Computed values

* B1 NaBr, at 6 GPa: PBEsol (remark: without LO-TO splitting) highest phonon wavenumber at q = 0 (without LO–TO splitting) 205 cm-1 [experiment: NaBr (Fm-3m): highest zone-centre phonon 135 cm⁻¹ (film, far-infrared transmission)]
* CuInCa₂P₂ (space group No. 187), in the Ca₂AuCuP₂ lattice: PBEsol (remark: without LO-TO splitting) highest phonon wavenumber at q = 0 (without LO–TO splitting) 396 cm-1
* Zr₂CS (space group No. 160): PET-OMat-S (machine-learned potential) (remark: without LO-TO splitting) highest phonon wavenumber at q = 0 (without LO–TO splitting) 571 cm-1
* BiNaK₂ (space group No. 194): PBEsol (remark: without LO-TO splitting) highest phonon wavenumber at q = 0 (without LO–TO splitting) 146 cm-1
* CdHgBeSe₃ (space group No. 44): r²SCAN (remark: without LO-TO splitting) highest phonon wavenumber at q = 0 (without LO–TO splitting) 467 cm-1
* Hg₄CdMgTe₆ (space group No. 156), under biaxial strain of +1.5% in the (0001) plane: PBEsol (remark: without LO-TO splitting) highest phonon wavenumber at q = 0 (without LO–TO splitting) 249 cm-1
* TiMg₆O₈ (space group No. 225), under uniaxial strain of -1.5% in the [001] direction: HSE06 (remark: without LO-TO splitting) highest phonon wavenumber at q = 0 (without LO–TO splitting) 688 cm-1
* NbMoN2 (space group Pnnm): PBEsol (remark: without LO-TO splitting) highest phonon wavenumber at q = 0 (without LO–TO splitting) 621 cm-1
* ZrHfGe2O8 (space group Immm), at 5 GPa: optB88-vdW (remark: without LO-TO splitting) highest phonon wavenumber at q = 0 (without LO–TO splitting) 789 cm-1
* BaSbO₃ (space group No. 148): BEEF-vdW (remark: without LO-TO splitting) highest phonon wavenumber at q = 0 (without LO–TO splitting) 553 cm-1 [experiment: BaSbO3 (breathing-distorted cubic perovskite, Fm-3m): highest zone-centre phonon 672 cm⁻¹ (powder, Raman scattering)]
* MoTa₂N₃ (space group No. 155), +2% strain along [0001], no Poisson relaxation: PET-MAD-S 1.6 (machine-learned potential) (remark: without LO-TO splitting) highest phonon wavenumber at q = 0 (without LO–TO splitting) 512 cm-1
* SrO₂ (space group No. 63), under uniaxial strain of +1.5% in the [001] direction: r²SCAN (remark: without LO-TO splitting) highest phonon wavenumber at q = 0 (without LO–TO splitting) 891 cm-1 [experiment: unstrained SrO2 (I4/mmm): highest zone-centre phonon 865 cm⁻¹ (powder, Raman)]
* Heusler SnCo₂Fe (space group No. 225): HSE06 (remark: without LO-TO splitting) highest phonon wavenumber at q = 0 (without LO–TO splitting) 226 cm-1
* Cu₅Ni (space group No. 10): r²SCAN (remark: without LO-TO splitting) highest phonon wavenumber at q = 0 (without LO–TO splitting) 269 cm-1
* Sc₃Si (space group No. 194): PET-OMat-S (machine-learned potential) (remark: without LO-TO splitting) highest phonon wavenumber at q = 0 (without LO–TO splitting) 276 cm-1
* BeZn2O3 (space group Imm2): PBEsol (remark: without LO-TO splitting) highest phonon wavenumber at q = 0 (without LO–TO splitting) 738 cm-1
* RhLiO₂ (space group No. 227): PBEsol (remark: without LO-TO splitting) highest phonon wavenumber at q = 0 (without LO–TO splitting) 523 cm-1
* InAg₂Ca (space group No. 225), at 1.5 GPa: LDA (remark: without LO-TO splitting) highest phonon wavenumber at q = 0 (without LO–TO splitting) 230 cm-1
* Sn₃Pb₃S₂Se₄ (space group No. 164), under uniaxial strain of +2.25% in the [11̄00] direction: r²SCAN (remark: without LO-TO splitting) highest phonon wavenumber at q = 0 (without LO–TO splitting) 225 cm-1
* AuK₄HCl₂ (space group No. 10): PBEsol (remark: without LO-TO splitting) highest phonon wavenumber at q = 0 (without LO–TO splitting) 435 cm-1
* SrPbSO6 (space group P312): HSE06 (remark: without LO-TO splitting) highest phonon wavenumber at q = 0 (without LO–TO splitting) 748 cm-1
* KCsS (space group No. 131): GAM (remark: without LO-TO splitting) highest phonon wavenumber at q = 0 (without LO–TO splitting) 166 cm-1
* Ti3Cu2NiGaAl2 (space group Amm2): PBEsol (remark: without LO-TO splitting) highest phonon wavenumber at q = 0 (without LO–TO splitting) 343 cm-1
* Mg4SnSiO8 (space group I-4): MACE-MPA-0 (machine-learned potential) (remark: without LO-TO splitting) highest phonon wavenumber at q = 0 (without LO–TO splitting) 818 cm-1